| formula | space group | system | functional | remark | result | experiment |
|---|---|---|---|---|---|---|
| BeAg2SnTe4 | I-42m | - | PBEsol | - | K0 49 GPa | - |
| Ti2V2CN3 | Cmmm | - | HSE06 | - | V/N 9.0 A^3/atom | - |
| InGa3PSb2As | Pmm2 | -1% uniaxial strain along [001] | PBEsol | doubtful: differences from other cells or methods may come from unequal k-meshes, smearings or other settings; without LO-TO splitting | highest optical phonon frequency at Γ 306 cm⁻¹ | - |
| HfZrSbP | R3m | - | PBEsol | without LO-TO splitting | highest optical phonon frequency at Γ 385 cm⁻¹ | - |
| CoGaSn | F-43m | - | PBEsol | without LO-TO splitting | highest optical phonon frequency at Γ 210 cm⁻¹ | - |
| CdZn4Te5 | P3m1 | -2% biaxial strain in the (0001) plane | DD-RSH-CAM | - | calculated band gap 2.09 eV | - |
| NbSi | Fm-3m | - | RPA@r2SCAN | - | formation energy -0.17 eV/atom | - |
| A15 V3Pd | Pm-3n | - | PBEsol | - | V/N 13.4 A^3/atom | volume 14.07 Å³/atom (diffraction) |